crystal  symmetry  system  observed  theory  remark  result
BiIn2P  P-4m2, No. 115  -  -  PET-OMAD-S (machine-learned potential)  -  volume 31.1 A^3/atom
Sr2N2H  C2/c, No. 15  -  -  HSE06 hybrid DFT  -  volume 17.9 A^3/atom
CoW2Ti  Imm2, No. 44  -  -  EAM (force field)  -  volume 15.4 A^3/atom
TaLaO4  P4/nbm, No. 125  -  TaLaO4 (Cmc21): volume 13.70 Å³/atom (diffraction)  MACE-MPA-0+D3(BJ) (machine-learned potential)  -  volume 13.8 A^3/atom
Na2GeN2  I4/mmm, No. 139  +1.5% biaxial (100) strain at constant perpendicular cell length  -  HSEsol  -  calculated band gap E_g 1.37 eV
Al2InSc3N6  P3m1, No. 156  -  -  GGA-PBEsol  -  average electron effective mass 0.40 m_0
Cs2SiP2  Ibam  -  -  EV93  -  one-third of the trace of the high-frequency dielectric tensor 5.026; long-wavelength index of refraction (isotropic average) 2.242
NaIBr2  P6_3/mmc, No. 194  -  -  HSE06 hybrid DFT  -  calculated band gap E_g 2.36 eV
Pt  I4/mmm, No. 139  -  -  HSE06 hybrid DFT  doubtful: it includes the strain energy of another functional's geometry  E − E_fcc -20.64 meV/atom
AgNi4Zr  F-43m, No. 216  -  -  r²SCAN+SOC  -  calculated band gap E_g 0.00 eV
AlAuHf  F-43m, No. 216  -  -  PET-MAD-S 1.6 (machine-learned potential)  -  minimum optical phonon frequency ω_min at the Γ point (imaginary modes negative) 150.1 1/cm; direction-averaged lattice contribution to the thermal conductivity at 300 K 12.76 W/(m·K); orientation-averaged phonon thermal conductivity at 300 K for isotopically pure material 12.80 W/(m·K)
B2AsSb  R3m  +3% uniaxial strain along [1-100]  -  GGA-PBEsol  -  volume 16.1 A^3/atom
Mn2As  P4/nmm, No. 129  -  -  SevenNet-l3i5 (machine-learned potential)  without LO-TO splitting  highest-frequency Γ mode without LO–TO splitting 309 1/cm
HgZn7S7Se  P3m1  -  -  HSE06 hybrid DFT  -  calculated band gap E_g 1.22 eV
SnHfMg4O8  F-43m, No. 216  -  -  revTPSS  -  average electron effective mass 0.30 m_0
LaScIn2O6  R-3  on the lattice of LaAlIn2O6  -  HSE06 hybrid DFT  -  minimum optical phonon frequency ω_min at the Γ point (imaginary modes negative) 113.0 1/cm